First-principles data

## CuMgTe3Zn (space group C2/m)
r2SCAN+rVV10 results
volume: 28.4 Å³ per atom

## CSe2TlZr2 (space group P-3m1)
r²SCAN results
volume: 20.7 Å³ per atom

## β-Bi2Pd
r2SCAN+rVV10 results
volume: 24.6 Å³ per atom
measured: volume = 24.46 Å³/atom (diffraction)

## KLa12MoO24Sn2 (space group R-3)
r²SCAN results
volume: 17.1 Å³ per atom

## N10O6Re4Si5Zn3 (space group R3m)
PBEsol results
volume: 9.7 Å³ per atom

## Ba4Lu3HO7Br2 (space group I4mm)
HSEsol results
volume: 18.6 Å³ per atom

## Ca4Hf3NiO12 (space group P-1)
r²SCAN results
volume: 12.0 Å³ per atom

## OsP4Si2 (space group P21)
r²SCAN results
volume: 16.4 Å³ per atom

## KSr2TiTa3Ru8Sn4 (space group P4/mmm)
r2SCAN+rVV10 results
volume: 21.5 Å³ per atom

## NaTi9Ta3C8O6 (space group P31m)
r²SCAN results
volume: 11.9 Å³ per atom

## TlPO4 (space group I41/amd)
r2SCAN+rVV10 results
volume: 11.9 Å³ per atom
measured: TlPO4 (Cmcm): volume = 12.73 Å³/atom (diffraction)

## Ca3Mg8Rh4 (space group Fm-3m)
r²SCAN results
volume: 19.8 Å³ per atom

## HgSe (space group C2/c)
r2SCAN+rVV10 results
volume: 26.8 Å³ per atom
measured: HgSe (F-43m): volume = 27.98 Å³/atom (diffraction)

## Cl34La12O (space group Pm)
r²SCAN results
volume: 27.2 Å³ per atom

## Ga2LiNaTe5Zn (space group P212121)
r2SCAN+rVV10 results
volume: 28.5 Å³ per atom

## O9Ti4V2 (space group P-3c1)
HSE06 results
volume: 10.3 Å³ per atom

## Be4MgSe4Te (space group P21)
r2SCAN+rVV10 results
volume: 19.7 Å³ per atom

## Bi2K (space group Cmcm)
r2SCAN+rVV10 results
volume: 37.6 Å³ per atom

## Zr2O3I2 (space group C2/m)
r²SCAN results
volume: 20.7 Å³ per atom

## CGa3Ta2Zr3 (space group P63/mcm)
PBEsol results
volume: 16.5 Å³ per atom

## CuZnScO3 (space group R3m)
HSE06 results
volume: 12.5 Å³ per atom

## TiRh3Al2 (space group Cmme)
r²SCAN results
volume: 13.8 Å³ per atom

## La3VO7 (space group Pnma)
r²SCAN results
volume: 14.5 Å³ per atom

## Cu2Ga (space group R3m)
r²SCAN results
volume: 12.7 Å³ per atom

## S6Ta2W (space group P63/mcm)
PBEsol results
volume: 18.5 Å³ per atom

## Ir3Ni2Pt3 (space group P4/mmm)
r²SCAN results
volume: 13.8 Å³ per atom

## Yb6Cu22Al (space group Fm-3m)
r²SCAN results
volume: 15.1 Å³ per atom

## AlO9V3 (space group C2/c)
r²SCAN results
volume: 14.5 Å³ per atom

## Cu16Zn8Si7PoTe32 (space group P-42m)
HSEsol results
volume: 26.4 Å³ per atom

## Hf5C3Bi2 (space group I4/mmm)
r²SCAN results
volume: 18.8 Å³ per atom

## HgSbTeF7 (space group P-1)
r2SCAN+rVV10 results
volume: 16.8 Å³ per atom

## 2H-S2Ta, non-spin-polarized
r2SCAN+rVV10 results
volume: 19.4 Å³ per atom
measured: S2Ta (P63/mmc): volume = 19.18 Å³/atom (diffraction)